{"formula": "germanium(II) sulfide", "case": "ultrathin sheet, in-plane εxx = εyy = -0.5%", "xc": "HSEsol", "electron affinity [eV]": 3.2}
{"formula": "Ba2YCu5S6 (barium yttrium copper sulfide)", "sg": "C2/m", "case": "under biaxial strain of -1.5% in the (100) plane", "xc": "MACE-MPA-0 (machine-learned potential)", "energy difference ΔE with respect to the unstrained lattice [meV/atom]": 3.295, "⟨σ∥⟩ (tension positive) [GPa]": -1.731}
{"formula": "Ti", "sg": "P6/mmm", "case": "+3% biaxial strain in the (10-10) plane", "xc": "r2SCAN meta-GGA", "lowest optical phonon frequency at Γ (imaginary shown as negative) [cm⁻¹]": 131.6}
{"formula": "ErGd2Ni11B4 (erbium gadolinium nickel boride)", "sg": "P6/mmm", "xc": "PBE+U", "heat of formation [eV/atom]": -0.5}
{"formula": "Zr-V-W-Re compound Zr4V4W3Re", "sg": "C2/m", "case": "-2% [100] uniaxial strain", "xc": "AM05", "density of electronic states g(E) within roughly 0.4 eV on either side of the Fermi level [states/eV per atom]": 0.916, "energy difference ΔE with respect to the unstrained lattice [meV/atom]": 3.386, "axial stress under uniaxial loading (tensile positive) [GPa]": -3.275}
{"formula": "HgZn3S3Se", "sg": "Pm", "xc": "GGA-PBEsol", "average Zn-site bond length (4 nearest neighbors) [angstrom]": 2.366}
{"formula": "CdSc2S4 (cadmium scandium sulfide)", "sg": "I-4", "xc": "GGA-PBE", "effective mass of electrons [m0]": 0.81}
{"formula": "Gd-Ni-Sn compound GdNi4Sn2", "sg": "P42/mnm", "xc": "PBE+U", "largest local magnetic moment (spin contribution) [Bohr magnetons]": 6.950}
{"formula": "Cd3GeS4", "sg": "R3m", "xc": "r2SCAN meta-GGA", "density of electronic states g(E) within roughly 0.2 eV on either side of the Fermi level [states/eV per atom]": 0.068}
{"formula": "Y2GaAl2N5 (yttrium gallium aluminum nitride)", "sg": "R3m", "xc": "GGA-PBEsol", "atomic volume [Å^3/atom]": 13}
{"formula": "hexagonal lanthanum oxysulphide", "sg": "P-3m1", "case": "(0001)-plane biaxial strain: +1.5%, cell clamped out of plane", "xc": "RPBE", "remark": "without LO-TO splitting", "ω_max(Γ) [cm⁻¹]": 390}
{"formula": "Ag-Cu-Al compound AgCu2Al2", "sg": "R3m", "xc": "DFT-LDA", "density of electronic states g(E) within roughly 0.2 eV on either side of the Fermi level [states/eV per atom]": 0.297}
{"formula": "L12 Ni3Ge", "xc": "DFT-LDA", "atomic volume [Å^3/atom]": 11}
{"formula": "copper(II) metavanadate", "sg": "C2/m", "xc": "BLYP", "total magnetic moment per atom [Bohr magnetons per atom]": 0.1}
{"formula": "Co3Ni2Si10 (cobalt nickel silicide)", "sg": "Immm", "case": "(001)-plane biaxial strain: +3%, cell clamped out of plane", "xc": "LAK", "computed band gap [eV]": 0.0}
{"formula": "4H-PbI2", "sg": "P63mc", "xc": "GW (G0W0@PBE)", "computed direct band gap [eV]": 3.110, "observed": "PbI2 (P63mc): band gap = 2.54 eV (nanostructure, 6 nm, 4 K, band-edge exciton photoluminescence peak wavelength)"}
{"formula": "IrPtO4 (iridium platinum oxide)", "sg": "P-3m1", "case": "under biaxial strain of -1.6% in the (0001) plane", "xc": "PBE+D3(BJ)", "cell length a [angstrom]": 3.094, "lattice parameter c [angstrom]": 8.518, "volumetric mass density [g/cc]": 10.61, "mean nearest-neighbour distance [angstrom]": 2.025, "shortest O–X distance (X in the first shell) [angstrom]": 2.015, "distance from oxygen to the furthest atom in its first coordination sphere [angstrom]": 2.034}
{"formula": "Ni-Zn-Sn compound NiZnSn2", "sg": "P-3m1", "xc": "GGA-PBEsol", "cell length a [angstrom]": 4.164, "lattice parameter c [angstrom]": 4.974, "volumetric mass density [g/cc]": 8.037, "mean nearest-neighbour distance [angstrom]": 2.553}
{"formula": "NaPt4Sb2", "sg": "R-3m", "xc": "r2SCAN meta-GGA", "atomic volume [Å^3/atom]": 20}
{"formula": "Ti2CdP2 (titanium cadmium phosphide)", "sg": "P4mm", "case": "external pressure of 10 GPa", "xc": "GGA-PBE", "computed band gap [eV]": 0.0}
{"formula": "Co-W compound CoW", "sg": "Pmma", "xc": "GGA-PBEsol", "atomic volume [Å^3/atom]": 13}
{"formula": "Hf2Zr3S10", "sg": "I4/mmm", "xc": "PET-OMAD-S (machine-learned potential)", "atomic volume [Å^3/atom]": 19}
{"formula": "Cu-Sn compound CuSn4", "sg": "Ccce", "xc": "PET-MAD-S 1.6 (machine-learned potential)", "remark": "doubtful: it relaxed to a cell whose proportions differ from the given one's by over 8%", "compression modulus [GPa]": 58}
{"formula": "ScAlN2 (scandium aluminum nitride)", "sg": "P4/mmm", "case": "under biaxial strain of +2% in the (001) plane", "xc": "PET-MAD-S 1.6 (machine-learned potential)", "energy difference ΔE with respect to the unstrained lattice [meV/atom]": 10.52, "⟨σ∥⟩ (tension positive) [GPa]": 8.032}
{"formula": "SiGe7", "sg": "P-43m", "case": "-2% biaxial strain in the (110) plane", "xc": "Tersoff (force field)", "energy difference ΔE with respect to the unstrained lattice [meV/atom]": 10.53, "⟨σ∥⟩ (tension positive) [GPa]": -3.909}
{"formula": "Zr-Mn-Al compound Zr3Mn8Al", "sg": "Cm", "xc": "GGA-PBE", "largest local magnetic moment (spin contribution) [Bohr magnetons]": 1.660}
{"formula": "Y2Sc2InN5 (yttrium scandium indium nitride)", "sg": "I4/mmm", "case": "(001)-plane biaxial strain: -2.4%, cell clamped out of plane", "xc": "GGA-PBEsol", "energy difference ΔE with respect to the unstrained lattice [meV/atom]": 22.22, "⟨σ∥⟩ (tension positive) [GPa]": -12.16}
{"formula": "TaVO5", "sg": "Pm", "xc": "GGA-PBE", "heat of formation [eV/atom]": -2.5}
{"formula": "ditantalum pentoxide", "sg": "Pmmn", "case": "-3% [001] uniaxial strain", "xc": "GGA-PBEsol", "cell length a [angstrom]": 3.864, "b-axis lattice constant [angstrom]": 13.02, "lattice parameter c [angstrom]": 3.751, "volumetric mass density [g/cc]": 7.778, "mean nearest-neighbour distance [angstrom]": 1.916, "shortest Ta–X distance (X in the first shell) [angstrom]": 1.883, "observed": "unstrained Ta2O5 (α (tetragonal)): density = 8.37 g/cm³ (296 K)"}
{"formula": "W-Nb compound WNb", "sg": "Cmmm", "case": "at the lattice parameters of TaNb", "xc": "GGA-PBEsol", "compression modulus [GPa]": 187}
{"formula": "InGaS2 (indium gallium sulfide)", "case": "ultrathin sheet, uniaxially strained in-plane by +1.5%, normal to a shortest lattice vector", "xc": "GGA-PBEsol", "energy difference ΔE with respect to the unstrained lattice [meV/atom]": 1.200, "uniaxial stress as force per unit width (positive for tension) [N/m]": 0.941}
{"formula": "LiGaGe", "sg": "P63mc", "case": "+2% biaxial strain in the (0001) plane", "xc": "AM05", "atomic volume [Å^3/atom]": 18, "observed": "unstrained LiGaGe (P63mc): volume = 17.07 Å³/atom (diffraction)"}